formula; symmetry; case; method; remark; result; experiment
In2IBr; No. 12; -; GGA-PBEsol; -; average volume per atom 38 A^3/atom; -
Hf4GaAlN2; No. 187; -; r²SCAN; -; "crystallographic density Dx 11.23 g/cm³; mean nearest-neighbour distance 2.403 Å; a-axis lattice constant 3.194 Å; cell parameter along the c axis 14.04 Å; Hf-site bond length averaged over the 3 nearest neighbours 2.239 Å"; -
PN; No. 12; -; rev-vdW-DF2; -; computed lowest direct band-gap energy E_dir 2.038 eV; -
Sc2Zn4AlGa3; No. 21; -; GGA-PBEsol; -; average volume per atom 17 A^3/atom; -
ZrOsIrAl; F-43m; -; vdW-DF; -; average volume per atom 16 A^3/atom; -
AuCN; No. 160; -; rVV10; without LO-TO splitting; ω_max(Γ) 2173 cm⁻¹; AuCN (P6mm): highest zone-centre phonon = 2236 cm⁻¹ (powder, infrared spectroscopy)
GeSi3C4; P-4m2; -3% uniaxial strain along [001]; GFN1-xTB (tight binding); -; average volume per atom 11 A^3/atom; -
Pt5InGe; No. 123; -; SCAN; -; density of states N(E) averaged over approximately EF ± 0.2 eV 0.408 states/eV per atom; -
CdZnSeTe; No. 160; under biaxial strain of +1.6% in the (10-10) plane, other dimensions fixed; HSE; -; computed band gap Eg 1.4 eV; -
Ba2GaAl; No. 160; ε_biax = +1.5% in the (0001) plane; GGA-PBEsol; without LO-TO splitting; ω_max(Γ) 287 cm⁻¹; -
BaSrCa4La2Ni2; I4/mmm; -; r²SCAN+SOC; -; average volume per atom 37 A^3/atom; -
RaSrMgMoO6; No. 216; -; r²SCAN; without LO-TO splitting; ω_max(Γ) 786 cm⁻¹; -